Calculated properties

compound; symmetry; theory; volume [Å³/atom]; expt.
LaNi4P3; P4/mmm; r2SCAN; 14.6; -
Pd4Al3Ge; R3; r2SCAN; 14.6; -
monoclinic Zn2Ba3Sb4; C2/m, #12; r2SCAN+rVV10; 33.1; -
hexagonal Nb3Se4; P6_3/m, #176; r2SCAN+D4; 21.8; volume = 21.48 Å³/atom (diffraction)
hexagonal Pb3NiHo5; P6_3/mcm, #193; r2SCAN; 26.3; -
monoclinic NbMnLaCaO6; P2_1, #4; r2SCAN; 12.8; -
Sc4Co7Ge6; Im-3m; r2SCAN+rVV10; 13.8; -
SbS; C2/m; optB86b-vdW; 26.2; -
tetragonal B2CS; I-42d, #122; r2SCAN; 8.8; -
monoclinic ZnAg3La2; Cm, #8; r2SCAN; 23.8; -
orthorhombic AlZnON; Pmc2_1, #26; r2SCAN; 11.0; -
monoclinic ZrLi11Sb5; Cm, #8; r2SCAN; 21.1; -
tetragonal In2AgMg; I4/mmm, #139; r2SCAN; 21.6; -
orthorhombic ZrRh2Si; Pnma, #62; r2SCAN; 15.4; -
Ti4Ni2P3; Amm2; r2SCAN; 13.1; -
cubic AlVCo2; Fm-3m, #225; r2SCAN; 11.7; -
tetragonal Ca3BN3; P4/mmm, #123; HSE06; 14.7; volume = 14.78 Å³/atom (diffraction)
Ta6O; C2/m; r2SCAN; 16.2; -
rhombohedral Lu2CI2; R-3m, #166; r2SCAN+D4; 25.6; -
rhombohedral GaY3O6; R-3, #148; r2SCAN; 13.4; -
hexagonal BiBaNa; P-62m, #189; HSE06; 37.1; volume = 36.16 Å³/atom (diffraction)
La2ZnSb4; P-4m2; r2SCAN+rVV10; 28.4; -
tetragonal Rh5Sc2P2; P4/mmm, #123; r2SCAN+rVV10; 14.7; -
orthorhombic Pr3O4I; Cmcm, #63; r2SCAN; 20.8; -